Bi2Te3 (Fd-3m)
functional: r²SCAN+rVV10
computed band gap: 0.2 eV
experiment: Bi2Te3 (R-3m): band gap = 0.15 eV (0 K)

GaTa4Se9 (P3m1)
functional: r²SCAN+rVV10
computed band gap: 0.0 eV

CaNi8Zn15 (Cm)
functional: r²SCAN
computed band gap: 0.0 eV

molybdenum mercury phosphide MoHg8P15 (Cm)
functional: r²SCAN+rVV10
computed band gap: 0.0 eV

beryllium tungstate (P6_3mc)
functional: HSE06
computed band gap: 6.4 eV

BiCaCoI4Sc2 (R3m)
functional: HSE06
computed band gap: 1.2 eV

AsS6Sc5 (P1)
functional: r²SCANh
computed band gap: 1.3 eV

Cs2MgSnS4 (C2)
functional: HSE06
computed band gap: 3.7 eV

potassium lanthanum arsenide K3LaAs2 (Ibam)
functional: r²SCAN
computed band gap: 1.1 eV

lithium hafnate (C2/m)
functional: HSE06
computed band gap: 6.2 eV

Mg7Cd8SnSi16P32 (P2)
functional: r²SCANh
computed band gap: 0.8 eV

chalcopyrite magnesium silicon arsenide (I-42d)
functional: HSE06
computed band gap: 1.8 eV
experiment: band gap = 1.83 eV

uranyl sulfate (P2_1/c)
functional: HSE06
computed band gap: 4.2 eV

CuGaS4SrZn (Cc)
functional: r²SCAN
computed band gap: 2.3 eV

B7Ga24N32Nb (P1)
functional: HSE06
computed band gap: 1.6 eV

O6TeW (R-3)
functional: HSE06
computed band gap: 3.5 eV

bismuth aluminum oxide Bi3AlO6 (P2_1)
functional: r²SCANh
computed band gap: 3.8 eV

Ag8CdGa6Mg16PbS32 (P1)
functional: r²SCANh
computed band gap: 1.7 eV

Mg9In14GeS32 (R3m)
functional: HSE06
computed band gap: 1.0 eV

cesium lead tin telluride Cs8PbSn3Te12 (C2)
functional: HSE06+D3
computed band gap: 1.3 eV

rubidium lithium hafnium sulfide RbLiHfS3 (Cmcm)
functional: DD-r²SCANH with spin-orbit coupling
computed band gap: 3.0 eV

Zn6SbIO12 (R-3)
functional: r²SCAN+rVV10
computed band gap: 1.9 eV

platinum silver boride Pt2Ag2B (P4/mbm)
functional: r²SCAN
computed band gap: 0.0 eV

BaZnGeO4 (P1)
functional: r²SCAN
computed band gap: 3.6 eV

beryllium tungsten nitride Be4WN4 (R3m)
functional: HSE06
computed band gap: 2.5 eV

Al3CsSb2Te2 (C2/c)
functional: r²SCAN+rVV10
computed band gap: 1.6 eV

Sn2GeO6 (P21/c)
functional: DD-r²SCANH with spin-orbit coupling
computed band gap: 4.2 eV

BiClHfS3 (Pnma)
functional: r²SCAN+rVV10
computed band gap: 1.9 eV

ordered Rb0.5Li0.5O (C2/m)
functional: HSE06
computed band gap: 4.5 eV

manganese tin antimonide Mn3SnSb2 (P6_3/mmc)
functional: r²SCAN
computed band gap: 0.0 eV

Tm2Re3Si4 (P21/c)
functional: r²SCAN
remark: 4f levels left out
computed band gap: 0.0 eV

titanium tantalum boride Ti2TaB6 (P6/mmm)
functional: r²SCAN
computed band gap: 0.0 eV